DFT results

With r²SCAN+rVV10, we obtain for the (010) surface of Zr3CoBi (P21/m) (7.9 Å film) a mean density of states in a window of roughly ±0.2 eV centred on E_F of 0.897 states/eV per atom.
Calculations on CaCo2P2 (calcium cobalt phosphide) (I4/mmm) with PBEsol yield a mean density of states in a window of roughly ±0.2 eV centred on E_F of 0.569 states/eV per atom, a near-E_F spin polarization of 29.13 % and a max. atomic spin moment m_s of 0.515 Bohr magnetons. Experiment gives it an ordered moment of 0.35 μB (single crystal, for Co, 4.2 K, zero-field 59Co NMR).
Calculations on the (001) surface of CaIn3Bi2 (C2/c) (13.2 Å film) with r2SCAN yield a mean density of states in a window of roughly ±0.2 eV centred on E_F of 0.307 states/eV per atom.
With r2SCAN, we obtain for the (101) surface of Ru2ZnAl3 (P4/mmm) (11.7 Å film) a mean density of states in a window of roughly ±0.2 eV centred on E_F of 0.274 states/eV per atom.